tetragonal Pt₂Si
functional: DFT-PBEsol
volume: 15.3 Å³ per atom
experiment: volume = 15.49 Å³/atom (diffraction)

cubic BaCaNiSbO₆ in F4̄3m
functional: HSE12
volume: 12.0 Å³ per atom

tetragonal SrPbSSe in P4/mmm
functional: MS0
volume: 28.7 Å³ per atom

Rb4CsH5 in R-3m
functional: DFT (r2SCAN)
volume: 28.1 Å³ per atom

tetragonal MnTlSn in I4mm
functional: MACE-MPA-0 (machine-learned potential)
volume: 23.5 Å³ per atom

tetragonal Al₂Se₂Te in I4₁md, -4.5% uniaxial deformation along [100]
functional: rSCAN
volume: 28.0 Å³ per atom

hexagonal Ta₂CdC in P6₃/mmc
functional: DFT-PBEsol
volume: 15.2 Å³ per atom

tetragonal LiLa₂CuO₂S₂ in P4̄m2, +0.8% isotropic strain within the (100) plane
functional: r²SCAN+D4
volume: 17.1 Å³ per atom

Ga4Al2N4SbP in Cm
functional: PET-OMat-S (machine-learned potential)
volume: 15.0 Å³ per atom

tetragonal InO in I4/mmm
functional: DFT-PBEsol
volume: 18.0 Å³ per atom

cubic W₃Mo₅ in Im3̄m
functional: DFT-PBEsol
volume: 15.5 Å³ per atom

C11b Cr2Al in I4/mmm, +2% uniaxial strain along [100]
functional: HSE12
volume: 12.3 Å³ per atom

tetragonal MgNiO₂ in I4₁/amd, +1% isotropic strain within the (001) plane
functional: rigid-ion Morse (force field)
remark: not the ground state
volume: 9.5 Å³ per atom

monoclinic SrAgO₂ in C2/m
functional: DFT (LDA)
volume: 14.6 Å³ per atom

orthorhombic H₅NBr₂ in Imm2
functional: r²SCAN+D3(BJ)
volume: 15.8 Å³ per atom

hexagonal AgCuS in P6₃/mmc
functional: vdW-DF-cx
remark: doubtful: it relaxed to a cell whose proportions differ from the given one's by over 8%
volume: 15.7 Å³ per atom
experiment: AgCuS (Pmc21): volume = 17.58 Å³/atom (13 K, diffraction)

MoRuIrSi3 in Pmm2
functional: DFT (r2SCAN)
volume: 15.8 Å³ per atom

SeS in P1, +3% biaxial strain in the (010) plane
functional: HSE06+D3
volume: 29.7 Å³ per atom

monoclinic Sr₂CaPbTe₄ in P2/m, +1% uniaxial deformation along [001]
functional: hybrid DFT (HSE06)
volume: 35.8 Å³ per atom

tetragonal KNaCdTe₂ in I4̄m2
functional: hybrid DFT (HSE06)
volume: 34.3 Å³ per atom

tetragonal Li₂InAlSe₄ in I4̄
functional: HISS
volume: 24.4 Å³ per atom

monoclinic Ag₄HClBr₂ in P2/m
functional: DFT-PBEsol
volume: 18.9 Å³ per atom

orthorhombic LuIn₂S₄ in Imma
functional: DFT (r2SCAN)
volume: 24.5 Å³ per atom

rhombohedral Pb₂CdSn₂S₅ in R3̄m, +1.5% isotropic strain within the (0001) plane
functional: WC
volume: 24.4 Å³ per atom